DFT results

According to DFT-LDA, MgCdS2 (space group R-3m) has a volume of 23.4 Å³/atom. According to PET-MAD-S 1.6 (machine-learned potential), half-Heusler MgPtSn has a shear modulus (Hill average) of 21.60 GPa, a Young's modulus (Hill average) of 59.85 GPa, an elastic constant C11 of 121.7 GPa, an elastic constant C12 of 69.44 GPa, an elastic constant C44 of 19.01 GPa and a Poisson's ratio (Hill average) of 0.385. At the PET-MAD-S 1.6 (machine-learned potential) level, rhombohedral Sn3Si4 (space group R-3m) shows a volume of 26.2 Å³/atom. At the r2SCAN meta-GGA level, MgZnO2 (space group C2/m) (-3% uniaxial strain along [010]) shows an energy relative to the unstrained cell of 7.888 meV/atom and a uniaxial stress, positive in tension of -8.974 GPa. At the HSE06 hybrid DFT level, monoclinic Ag2CdGeSe2Te2 (space group C2) shows a calculated band gap of 0.73 eV. At the r2SCAN meta-GGA level, Hf2SnTiO8 (space group Cmm2) shows a mean electron mass of 1.20 m_e. At the PET-OMat-S (machine-learned potential) level, orthorhombic Co2PdNi3As3 (space group Amm2) shows a volume of 12.8 Å³/atom. At the r2SCAN meta-GGA level, Pb3ZnSTe3 (space group R3m) (on the lattice of Pb3CdSTe3) shows a mean distance to the nearest neighbour of 2.977 Å and a mean distance from the Zn site to its 6 nearest neighbours of 3.018 Å. At the MACE-MPA-0 (machine-learned potential) level, YAgOSe (space group R-3m) shows a shear modulus (Hill average) of 31.57 GPa, a Young's modulus (Hill average) of 83.01 GPa, an elastic constant C11 of 108.8 GPa, an elastic constant C12 of 57.63 GPa, an elastic constant C13 of 59.26 GPa and an elastic constant C33 of 102.9 GPa. At the MACE-MPA-0 (machine-learned potential) level, rhombohedral CaBi2HfO6 (space group R3) ((0001)-plane biaxial strain: -3.6%, cell clamped out of plane) shows an energy relative to the unstrained cell of 38.78 meV/atom and a mean in-plane stress, positive in tension of -12.54 GPa. At the r²SCAN+D3(BJ) level, trigonal TaReS3Te (space group P3m1) (remark: doubtful) shows an elastic constant C44 of 12.25 GPa and a Poisson's ratio (Hill average) of 0.312. At the DFT-LDA level, La3LuS4 (space group Cmmm) shows a density of states within about 0.2 eV of the Fermi level of 0.476 states/eV per atom. According to r2SCAN meta-GGA, monoclinic PtAs2 (platinum diarsenide) (space group C2/c) has an energy of formation of -0.44 eV/atom. As measured, PtAs2 (Pa-3) has a formation enthalpy of -0.607 eV per atom (give or take 0.051, at 298 K, from decomposition pressures by torsion effusion). At the r2SCAN meta-GGA level, BaPdNiSi (space group R3m) (on the lattice of BaPdNiGa) shows a resistivity from phonons at 300 K (in the basal plane) of 13.93 μΩ cm, a resistivity from phonons at 300 K (along c) of 291.8 μΩ cm, an electron-phonon coupling constant λ of 0.451 and an electrons' mean free path at 300 K of 6.026 nm. At the DFT (PBEsol) level, tetragonal SrCuGe3 (space group I4mm) shows a volume of 19.5 Å³/atom. At the PET-OMAD-S (machine-learned potential) level, orthorhombic CsK3Cu3Ag (space group Pmm2) shows a transverse speed of sound in a polycrystal of 1.274 km/s and an elastic Debye temperature of 131.7 K. According to N12, orthorhombic K4Cu4SeS3 (space group Imm2) has a calculated band gap of 0.60 eV. At the PET-OMat-S (machine-learned potential) level, orthorhombic RuSi (ruthenium monosilicide) (space group Pnma) shows an energy relative to the CsCl type structure of 57.75 meV/atom. According to MACE-MPA-0 (machine-learned potential), WMoRuNi (space group Pmm2) has an energy of formation of 0.03 eV/atom. At the MACE-MPA-0 (machine-learned potential) level, trigonal GaPbIO6 (space group P312) (under biaxial strain of +0.5% in the (0001) plane) shows an energy relative to the unstrained cell of 0.524 meV/atom and a mean in-plane stress, positive in tension of 1.146 GPa. At the MACE-MPA-0 (machine-learned potential) level, SrInAgSe3 (space group Cmcm) shows an energy of formation of -0.85 eV/atom. At the Stillinger-Weber (force field) level, orthorhombic CdHg2Zn3Te6 (space group Pmm2) shows a shear modulus (Hill average) of 17.88 GPa, a Young's modulus (Hill average) of 47.64 GPa, a Poisson's ratio (Hill average) of 0.332, a longitudinal speed of sound in a polycrystal of 3.287 km/s, a transverse speed of sound in a polycrystal of 1.647 km/s and an elastic Debye temperature of 175.1 K. According to optPBE-vdW, B2 rhodium aluminide (space group Pm-3m) (under biaxial strain of -1% in the (111) plane) has a lowest optical phonon at the zone centre (negative if imaginary) of 258.8 cm⁻¹. According to DFT-LDA, PdSi2 (space group Fm-3m) has a volume of 15.7 Å³/atom. At the SCAN level, cubic TaNbAl4 (space group F-43m) shows a density of states within about 0.2 eV of the Fermi level of 0.635 states/eV per atom. At the Stillinger-Weber (force field) level, monoclinic Hg4STe3 (space group Cm) shows a volume of 31.3 Å³/atom. According to HSE06 hybrid DFT, zinc-blende ZnS (space group F-43m) has a calculated band gap of 3.40 eV. In the lab, it shows a band gap of 3.66 eV (β). According to r2SCAN meta-GGA, trigonal HfNbV2N4 (space group P3m1) has an energy of formation of -1.30 eV/atom. At the GW (G₀W₀@HSE06) level, zinc-blende copper iodide shows a calculated band gap of 2.71 eV. In the lab, it shows a band gap of 3.06 eV (sphalerite, 298 K). According to r2SCAN meta-GGA, cubic Y2PtCd (space group Fm-3m) has a density of 8.704 g/cm³, a mean distance to the nearest neighbour of 3.110 Å, a lattice constant a of 7.181 Å and a mean distance from the Cd site to its 8 nearest neighbours of 3.110 Å. According to CAM-B3LYP, monoclinic Mg4SnZnO6 (space group C2/m) has a calculated smallest direct gap of 5.245 eV. According to HSE06+D3(BJ), TiZrSSe3 (space group P3m1) (on the lattice of TiMoSSe3) has a density of states within about 0.2 eV of the Fermi level of 0.125 states/eV per atom.